First-principles data

crystal & space group & case & lab value & theory & remark & result \\
\hline
CaPbC$_{4}$N$_{4}$S$_{4}$ & C2 & - & - & AK13 & - & calculated band gap 3.7 eV \\
W & - & uniaxial strain ε = +1% along [111] & - & PBEsol & - & resistivity times mean free path, ρλ (in the basal plane) 7.874 10⁻¹⁶ Ω m²; resistivity times mean free path, ρλ (along c) 8.059 10⁻¹⁶ Ω m²; energy relative to the unstrained cell 1.703 meV/atom; uniaxial stress, positive in tension 3.585 GPa \\
Ca$_{3}$NbO$_{4}$ & P2/c & fixed Ca$_{3}$VO$_{4}$ cell & - & r²SCAN & without LO-TO splitting & highest zone-center phonon frequency 493 cm⁻¹ \\
GaNbO$_{4}$ & F$\bar{4}$3m & - & GaNbO4 (C2): volume 12.59 Å³/atom (diffraction) & r2SCAN+D3(BJ) & - & volume 25 Å³ per atom \\
SrCaIr$_{2}$Si$_{2}$ & P4mm & - & - & PET-OMat-S (machine-learned potential) & - & shear modulus (Hill average) 42.55 GPa; Young's modulus (Hill average) 100.2 GPa; elastic constant C11 186.8 GPa; elastic constant C12 58.59 GPa; elastic constant C13 24.38 GPa; elastic constant C33 35.34 GPa \\
Cd$_{2}$MnS$_{3}$ & P6$_{3}$mc & +2% equibiaxial strain in (11$\bar{2}$0) & - & PBE0 & not the ground state & calculated band gap 2.5 eV \\
Cs2SeSO5 & P1, No. 1 & - & - & LDA & doubtful & hole mass (harmonic mean over directions) 5.643 m_e \\
Cs3KRb2Au3F3 & Cm & - & - & r²SCAN & doubtful & hole mass (harmonic mean over directions) 1.161 m_e \\
MgNi2Sb & Fm-3m & - & - & r2SCAN+SOC & - & density of states within about 0.2 eV of the Fermi level 0.401 states/eV per atom; mean Fermi velocity 6.499 10⁵ m/s \\
Cs$_{3}$KPt$_{2}$H$_{4}$ & P$\bar{4}$m2 & - & - & MGGAC & - & mean electron effective mass 0.80 electron masses \\
ZnRhF$_{6}$ & R$\bar{3}$ & +0.8% equibiaxial strain in (0001) & - & r²SCAN & - & lattice constant a 5.018 Å; lattice constant c 13.58 Å; density 4.747 g/cm³; mean distance to the nearest neighbour 1.932 Å; shortest distance from Rh to its first shell of neighbours 1.920 Å; longest distance from Rh to its first shell of neighbours 1.920 Å \\
Ti2Ru3Al & P4/mmm & +2.4% biaxial strain in the (001) plane & - & SevenNet-l3i5 (machine-learned potential) & - & volume 15 Å³ per atom \\
SrAl2O4 & P6322 & - & - & HSE06 & - & lowest optical phonon at the zone centre (negative if imaginary) -110.7 cm⁻¹ \\
SrCu$_{2}$SiSe$_{2}$Te$_{2}$ & C2 & - & - & vdW-DF3-opt2 & - & volume 25 Å³ per atom \\
AuNbF6 & Fm-3m & - & - & LDA & doubtful & hole mass (harmonic mean over directions) 1.532 m_e \\
RbLiZrF$_{6}$ & P312 & - & - & PBEsol & without LO-TO splitting & highest zone-center phonon frequency 569 cm⁻¹ \\
2H-WSe2 & P63/mmc & +1.5% biaxial strain in the (0001) plane & - & GFN1-xTB (tight binding) & - & energy relative to the unstrained cell 5.228 meV/atom; mean in-plane stress, positive in tension 2.893 GPa \\
Sc$_{2}$TiN$_{3}$ & Immm & - & - & RPA@r2SCAN & - & formation energy -2.0 eV per atom \\
In$_{2}$GaAl$_{2}$As$_{5}$ & I$\bar{4}$m2 & - & - & optB86b-vdW & - & hole mass (harmonic mean over directions) 0.092 m_e \\
TiPt6Pd & P4/mmm & - & - & MACE-MPA-0 (machine-learned potential) & - & elastic constant C44 108.6 GPa; Poisson's ratio (Hill average) 0.345; longitudinal speed of sound in a polycrystal 4.420 km/s; transverse speed of sound in a polycrystal 2.148 km/s; elastic Debye temperature 288.5 K \\
Pd5Ge & C2/m & - & - & PBEsol & - & lattice constant a 8.956 Å; lattice constant b 4.219 Å; lattice constant c 5.360 Å; density 11.48 g/cm³; mean distance to the nearest neighbour 2.525 Å; β of the conventional cell 120.3 ° \\
BeCdSn$_{2}$SbAs$_{3}$ & Cm & - & - & LDA & doubtful: it includes the strain energy of another functional's geometry & energy of mixing from BeCdSn2As4 and BeCdSn2Sb4 in the I-42m structure 11.40 meV/atom \\
Na$_{3}$TeF & Pm$\bar{3}$m & -1.6% equibiaxial strain in (001) & - & r²SCAN & - & energy relative to the unstrained cell 2.512 meV/atom; mean in-plane stress, positive in tension -1.280 GPa \\
Hf4S5Te3 & Pm & -0.8% uniaxial strain along [100] & - & HISS+SOC & doubtful & calculated smallest direct gap 0.560 eV \\